First-principles data

Calculations on Be2P2S6 (C2/m) with r2SCAN+rVV10 yield a density of 2.54 g/cm³, an energy above competing phases of 141 meV/atom and a cohesive energy of 3.82 eV/atom.
Calculations on ordered K0.5Na0.5NbO3 (R3, no. 146) with r2SCAN+rVV10, for one domain at 0 K yield a size of the longitudinal piezoelectric coefficient d along c of 12.8 pC/N.
With PBE, we obtain for Ca2Zr2S5 (P-3m1, no. 164) (wavelength: 633, thickness: 10) a chroma C* of 18, a share of sunlight that a flat surface absorbs of 67 %, a share of daylight that a film 10 nm thick passes of 78 % and a width of the hyperbolic range of photon energy of 0.65 eV.
With r2SCAN, we obtain for ZrTc2 (P6_3/mmc, no. 194) a Fermi velocity of 3.36 10⁵ m/s.
Calculations on AgI2 (R-3m, no. 166) with r2SCAN+rVV10 yield a magnetic moment of 0.00 μB per atom.
Calculations on BiSbTeS2 (R-3m, no. 166) with r2SCAN+rVV10 yield a lowest optical vibration at Γ of 16 cm⁻¹, a highest vibration at Γ, with the longitudinal shift of 253 cm⁻¹ and a mean frequency of the polar vibrations of 92 cm⁻¹.
Calculations on CsGaS3 (P-1, no. 2) (temperature: 300) with Boltzmann equation in PET-MAD, on a structure that the potential relaxed and DFT didn't yield a share of the lattice thermal conductivity that is tunnelling between modes at 300 K by the Boltzmann equation in a learned potential of 21 %, a share of the heat-carrying phonons' scattering that is by four-phonon collisions at 300 K by the Boltzmann equation in a learned potential of 18 % and a free path beyond which half of the heat is carried at 300 K by the Boltzmann equation in a learned potential of 4.1 nm.
With anisotropic Eliashberg theory in PBEsol, we obtain for HfSb2 (P4/nmm, no. 129) a superconducting temperature by anisotropic Eliashberg theory of 1.3 K.
With r2SCAN+rVV10, we obtain for LaFeN2 (I-42d) a magnetic moment of 0.00 μB per atom.
Calculations on Ba2BiScO6 (Fm-3m, no. 225) with r2SCAN+rVV10 yield a computed band gap of 2.46 eV.
With r2SCAN+rVV10, we obtain for Rb2LiAlCl6 (Fm-3m, no. 225) a magnetic moment of 0.00 μB per atom.
With r2SCAN+rVV10, we obtain for NaSrNi2N2 (Pmmm, no. 47) a formation energy of -0.36 eV per atom.
With r2SCAN, we obtain for Ba2PdO4 (I4/mmm, no. 139) a density of 6.78 g/cm³, an energy above competing phases of 46 meV/atom, a cohesive energy of 4.77 eV/atom and a states at Fermi level of 0.53 per eV per atom.
With r2SCAN, we obtain for CaY3ScSi3 (P-6c2, no. 188) a computed band gap of 0.00 eV.
With DD-r2SCANH with spin-orbit coupling, we obtain for NaSnCl3 (R3c, no. 161) an excess of the least direct gap over the band gap by DD-r2SCANH of 0.02 eV.
Calculations on As8O11 (P1) with G₀W₀@r2SCAN yield a computed excess of the least direct gap over the band gap by G0W0, before the exciton of 0.20 eV.
With HSE06+D3, we obtain for Hg2CdCl4 (C2/m, no. 12) a volume of 25.7 Å³ per atom.
With LAK, we obtain for Li2ZnSi (F-43m) a magnetic moment of 0.00 μB per atom.
Calculations on LaFeRuGe2 (I-4m2, no. 119) with r2SCAN yield a largest atomic moment of 2.77 μB, a magnetisation of 0.00 T, a size of the spin polarisation at Fermi level of 0.0 % and a lead of parallel spins over the best other order of -99.9 meV per magnetic atom.
With r2SCAN+rVV10, we obtain for α-cristobalite SiO2 a formation energy of -3.04 eV per atom. Experimentally, it has a formation enthalpy of -908.3 kJ/mol (298 K).
With G0W0 with spin-orbit coupling, we obtain for AcBiNb2O8 (C2, no. 5) a computed band gap of 4.23 eV.
With anisotropic Eliashberg theory in PBEsol, we obtain for NaCl-type ScBi a superconducting temperature by anisotropic Eliashberg theory of 0.0 K.
Calculations on Sr3MgP (Pm-3m, no. 221) with r2SCAN yield a largest atomic moment of 0.44 μB, a magnetisation of 0.00 T and a lead of parallel spins over the best other order of -132.8 meV per magnetic atom.
Calculations on PdTl2H4 (I4/mmm, no. 139) with r2SCAN+rVV10 yield a magnetic moment of 0.00 μB per atom.